{"compound": "Sr3Al2As4", "space_group": "C2/c", "system": "at 1 GPa", "method": "DFT (LDA)", "calculated band gap [eV]": 1.1}
{"compound": "HfZrS3Te", "space_group": "P3m1", "system": "+0.75% (0001) biaxial strain", "method": "r2SCAN+D3(BJ)", "density of states within about 0.2 eV of the Fermi level [states/eV per atom]": 0.183, "energy relative to the unstrained cell [meV/atom]": 1.161, "mean in-plane stress, positive in tension [GPa]": 1.065}
{"compound": "Ga2TeS5", "space_group": "P1", "method": "DFT-PBEsol", "mean electronic relative permittivity": 6.792, "long-wavelength refractive index (mean over directions)": 2.606}
{"compound": "NbAl", "space_group": "P21/m", "method": "DFT-PBEsol", "volume [Å³/atom]": 16}
{"compound": "Hf2TiS2Se4", "space_group": "P-3m1", "method": "rVV10", "density of states within about 0.2 eV of the Fermi level [states/eV per atom]": 0.221, "shear modulus (Hill average) [GPa]": 23.21, "Young's modulus (Hill average) [GPa]": 57.67, "elastic constant C11 [GPa]": 112.8, "elastic constant C12 [GPa]": 25.20, "elastic constant C13 [GPa]": 13.10}
{"compound": "CaAlSb", "space_group": "I4/mmm", "method": "PET-OMAD-S (machine-learned potential)", "lowest optical phonon at the zone centre (negative if imaginary) [cm⁻¹]": 64.82}
{"compound": "P2Se", "space_group": "P21/m", "method": "PET-OMat-S+D3(BJ) (machine-learned potential)", "energy of formation [eV/atom]": 0.0}
{"compound": "AuAg4", "space_group": "I4/m", "method": "DFT-r2SCAN", "lattice constant a [Å]": 6.478, "lattice constant c [Å]": 4.129, "density [g/cm³]": 12.05, "mean distance to the nearest neighbour [Å]": 2.893, "shortest distance from Ag to its first shell of neighbours [Å]": 2.893, "longest distance from Ag to its first shell of neighbours [Å]": 2.910}
{"compound": "RbKAuAs", "space_group": "P21/m", "method": "PET-OMAD-S (machine-learned potential)", "volume [Å³/atom]": 30}
{"compound": "LaPdAs2", "space_group": "R-3m", "method": "DFT (LDA)", "remark": "doubtful: it includes the strain energy of another functional's geometry", "energy of formation [eV/atom]": -0.8}
{"compound": "hafnium trisulfide", "space_group": "P21/m", "system": "+4.5% [010] uniaxial strain", "observed": "unstrained HfS3 (monoclinic P2_1/m, P21/m): band gap 2.45 eV (single crystal, UV-VIS absorption)", "method": "HSE06+D3", "calculated band gap [eV]": 2.2}
{"compound": "Ir4Pd", "space_group": "I4/m", "method": "MS-PBEl", "density of states within about 0.4 eV of the Fermi level [states/eV per atom]": 1.036}
{"compound": "Sr2ZrTiN4", "space_group": "P4mm", "method": "SevenNet-l3i5 (machine-learned potential)", "remark": "without LO-TO splitting", "top optical phonon [cm-1]": 771}
{"compound": "Li3CuCl4", "space_group": "R3m", "method": "r2SCAN+SOC", "hole mass (harmonic mean over directions) [m_e]": 1.824}
{"compound": "LaPdGa3", "space_group": "I4mm", "method": "optB88-vdW", "volume [Å³/atom]": 21}
{"compound": "Ca4YScTe6", "space_group": "C2/m", "method": "DFT-PBEsol", "energy of formation [eV/atom]": -1.5}
{"compound": "Nb2GaAl3", "space_group": "R-3m", "system": "at 6 GPa", "method": "DFT-r2SCAN", "change in volume [%]": -3.619}
{"compound": "Hf3Zr5S4", "space_group": "Cm", "method": "DFT (LDA)", "calculated band gap [eV]": 0.0}
{"compound": "double perovskite Sr2AlTaO6", "space_group": "Fm-3m", "method": "BEEF-vdW", "volume [Å³/atom]": 12}
{"compound": "Mo2GaC MAX phase", "space_group": "P63/mmc", "method": "HSEsol", "density of states within about 0.2 eV of the Fermi level [states/eV per atom]": 0.444}
{"compound": "FrLiHgTeSe", "space_group": "C2221", "method": "PET-MAD-S 1.6 (machine-learned potential)", "transverse speed of sound in a polycrystal [km/s]": 1.376, "elastic Debye temperature [K]": 142.2}
{"compound": "CrB3", "space_group": "R-3m", "method": "TM", "volume [Å³/atom]": 8}
{"compound": "BeHgS2", "space_group": "P-4m2", "method": "DFT-HSE06", "mean electron mass [m_e]": 0.20}
{"compound": "Sn5SiGe2", "space_group": "Cm", "method": "PET-MAD-S 1.6 (machine-learned potential)", "volume [Å³/atom]": 30}